According to CHGNet 0.3.0 (machine-learned potential), B1 N2 Sc1 (Cm) ((001) in-plane biaxial strain of +2%, no out-of-plane cell relaxation) has a strain energy of 8.568 meV per atom and a mean biaxial stress (tension positive) of 6.353 GPa. According to rVV10, In4TeSeS2 (P3m1) (remark: doubtful: the gap is so narrow that the bands may be crossed or inverted) has a theoretical lowest direct bandgap of 0.082 eV. At the rev-vdW-DF2 level, Ga6Se5S (Cm) shows a theoretical lowest direct bandgap of 0.776 eV. According to DFT-r2SCAN, lithium metasilicate (Cmc2_1) (ε_biax = -2.4% in the (001) plane) has an atomic volume of 9.4 Å^3/atom. Experiment gives unstrained Li2SiO3 (Cmc21) a volume of 9.83 Å³/atom (298 K, diffraction). At the DFT-PBEsol level, Ge1 Ni2 Si1 (Pmc2_1) ((001) in-plane biaxial strain of +2.4%, no out-of-plane cell relaxation) shows an average nearest-neighbor distance of 2.315 Å, a shortest Ge nearest-neighbour distance of 2.339 Å and a d_max from Ge to its first coordination shell of 2.450 Å. At the DFT-PBE level, Pb3 S1 Te2 (P-3m1) shows a ΔEf of -0.44 eV/atom. At the vdW-DF-cx level, calcite-type scandium borate shows a theoretical lowest direct bandgap of 4.337 eV. At the DFT-PBEsol level, InBN2 (Cm) shows a theoretical electronic band gap of 0.77 eV. At the DFT-PBEsol level, Ge2Si (I4/mmm) shows a ρ_calc of 5.527 g/cc, an average nearest-neighbor distance of 2.708 Å, an a-axis lattice constant of 3.207 Å, a lattice parameter c of 10.13 Å and a minimum nearest-neighbour distance for Si of 2.708 Å. At the PBE+D3(BJ) level, 2H-tungsten diselenide ([1-100] axis strained uniaxially by -1.6%) (remark: without LO-TO splitting) shows an ω_max(Γ) of 309 1/cm. As measured, unstrained WSe2 (P63/mmc) has a highest zone-centre phonon of 310 cm⁻¹ (resonant Raman scattering). According to DFT-PBEsol, Ruddlesden-Popper Sr2ZrO4 (remark: without LO-TO splitting) has an ω_max(Γ) of 599 1/cm. According to PET-OMAD-S (machine-learned potential), Ag8 Rb1 Y1 (C2/m) has an incompressibility of 58 GPa. At the r2SCAN0 level, Pb2FeTaO6 (Fm-3m) (+1% uniaxial strain along [111]) (remark: not the ground state) shows a magnetic moment per atom of 0.50 μB/atom. According to DFT-r2SCAN, Cd2 S4 Se1 Zn3 (R3m) (0.5 GPa) has a directionally averaged hole effective mass (harmonic mean) of 0.371 m0. According to DFT-PBEsol, Co8 Nb1 Ti1 W2 (P3m1) has an a-axis lattice constant of 4.645 Å, a lattice parameter c of 7.558 Å, a ρ_calc of 11.52 g/cc, an average nearest-neighbor distance of 2.432 Å, a shortest Ti nearest-neighbour distance of 2.678 Å and a d_max from Ti to its first coordination shell of 2.854 Å. According to DFT-PBEsol, a sheet of cobalt bromide has a workfunction of 5.73 eV. At the revPBE+D3(BJ) level, Br2 Ca4 N1 Sb1 (I-4m2) (1 GPa) shows a theoretical lowest direct bandgap of 1.769 eV. At the DFT-PBEsol level, As7 Ga3 In4 (R3m) (ε_biax = -3% in the (0001) plane) shows an a-axis lattice constant of 4.051 Å, a lattice parameter c of 73.09 Å, a ρ_calc of 5.720 g/cc, an average nearest-neighbor distance of 2.499 Å, a shortest As nearest-neighbour distance of 2.440 Å and a d_max from As to its first coordination shell of 2.627 Å. At the DFT-PBEsol level, SrMgAgN (F-43m) (remark: without LO-TO splitting) shows an ω_max(Γ) of 186 1/cm. At the DFT-PBE level, Ba1 Fe1 O3 (Pm-3m) shows a magnetic moment per atom of 0.72 μB/atom. Experiment gives it a saturation moment per atom of 0.7 μB (cubic perovskite, powder, in a saturating field, magnetisation). According to PBEsol+D3, Cd1 F4 Zn1 (Cmmm) (6 GPa) has a theoretical electronic band gap of 3.21 eV. At the PBE+D3(BJ) level, magnesium oxide (P4_2/mnm) shows an atomic volume of 12.6 Å^3/atom. In experiments on MgO (Fm-3m), the volume is 9.34 Å³/atom (296 K, diffraction). At the DFT-PBE level, Cu1 Li2 O8 W2 (P-1) ([100] axis strained uniaxially by +1.5%) shows a magnetic moment per atom of 0.08 μB/atom. At the PBE+D3(BJ) level, ruthenium disulfide (P-3m1) shows a theoretical electronic band gap of 0.00 eV. Measurements on RuS2 (Pa-3) find a band gap of 1.38 eV.